First-principles data

Ru3CoNiAl5 (#99), at 12 gigapascals by AM05 => N(E) within ~0.2 eV of EF 0.537 states/eV per atom
Lu3PBi2 (P-3m1), -1.5% biaxial strain in the (0001) plane by vdW-DF-cx => N(E) within ~0.2 eV of EF 0.240 states/eV per atom
MnRu2Sb (#225) by DFT-r2SCAN => N(E) within ~0.2 eV of EF 0.597 states/eV per atom, mean magnitude of the group velocity on the Fermi surface 3.327 10⁵ m/s, spin polarization P close to the Fermi level 88.72 %, largest on-site spin moment 3.834 μB, orbital part of the moment on the most strongly magnetic element 0.024 μB [experiment: ordered moment 4.4 μB (for Mn, neutron diffraction)]
hcp Mg (#194), under biaxial strain of +2% in the (0001) plane by DFT (LDA) (remark: doubtful) => N(E) within ~0.2 eV of EF 0.386 states/eV per atom
NiAuPd3Al (P-6m2) by DFT-PBEsol => N(E) within ~0.2 eV of EF 0.495 states/eV per atom
Fe2Pd3Ni3 (#47), under biaxial strain of -2% in the (001) plane by vdW-DF => N(E) within ~0.2 eV of EF 0.786 states/eV per atom, spin polarization P close to the Fermi level -62.41 %, largest on-site spin moment 3.101 μB
AuCuO2 (R-3m) by SCAN => N(E) within ~0.2 eV of EF 0.454 states/eV per atom, mean magnitude of the group velocity on the Fermi surface 3.495 10⁵ m/s
Ti2Bi (#139), at 2 gigapascals by DFT-r2SCAN => N(E) within ~0.2 eV of EF 1.022 states/eV per atom
Ir3AlB (#166), fixed Ir3InB cell by DFT-PBEsol => N(E) within ~0.2 eV of EF 0.633 states/eV per atom
ZrRhAu (#107) by N12 => N(E) within ~0.2 eV of EF 0.660 states/eV per atom, mean magnitude of the group velocity on the Fermi surface 2.960 10⁵ m/s
ordered Zr0.2Ti0.8N (#139) by TM => N(E) within ~0.2 eV of EF 0.422 states/eV per atom
Ti5Ta (#189), +2.4% [0001] uniaxial strain by DFT-r2SCAN => N(E) within ~0.2 eV of EF 1.376 states/eV per atom, total energy per atom referenced to zero strain 5.573 meV atom⁻¹, uniaxial stress σ (positive in tension) 3.975 GPa
TiW3C2N2 (#156) by DFT-HSE06 => N(E) within ~0.2 eV of EF 0.216 states/eV per atom, spin polarization P close to the Fermi level -4.03 %, largest on-site spin moment 0.526 μB
Re3Ir (#221) by BEEF-vdW => N(E) within ~0.2 eV of EF 0.775 states/eV per atom, mean magnitude of the group velocity on the Fermi surface 5.287 10⁵ m/s, Hill shear modulus 204.7 GPa, E_Hill 517.2 GPa, elastic tensor component C11 543.0 GPa, elastic tensor component C12 274.6 GPa
FeCo3Cd4 (#123) by DFT-r2SCAN => N(E) within ~0.2 eV of EF 0.479 states/eV per atom, spin polarization P close to the Fermi level -34.90 %, largest on-site spin moment 2.887 μB
Ag2CuAsTe4 (#82) by optB86b-vdW => N(E) within ~0.2 eV of EF 0.303 states/eV per atom
EuMg5 (F-43m) by DFT-PBEsol (remark: doubtful) => N(E) within ~0.2 eV of EF 0.963 states/eV per atom
Ir5Au (Cmmm) by mBEEF => N(E) within ~0.2 eV of EF 1.258 states/eV per atom
Co3Pd2Fe3 (#156) by DFT-HSE06 => N(E) within ~0.2 eV of EF 0.353 states/eV per atom, spin polarization P close to the Fermi level -41.55 %, largest on-site spin moment 3.288 μB
ZrWGe (#129) by DFT (LDA) => N(E) within ~0.2 eV of EF 0.668 states/eV per atom
Rb2KIn3Sb2 (R-3m) by DFT-HSE06 => N(E) within ~0.2 eV of EF 0.644 states/eV per atom
ordered VSi0.5Ge0.5 (#47) by rev-vdW-DF2 => N(E) within ~0.2 eV of EF 0.740 states/eV per atom, mean magnitude of the group velocity on the Fermi surface 4.137 10⁵ m/s
In3B2P5 (#166) by DFT-PBEsol => N(E) within ~0.2 eV of EF 0.363 states/eV per atom
Ag2Cu5 (#139), Immm starting geometry by DFT-r2SCAN => N(E) within ~0.2 eV of EF 0.290 states/eV per atom, ΔE (vs. I4/mmm phase) 0.73 meV atom⁻¹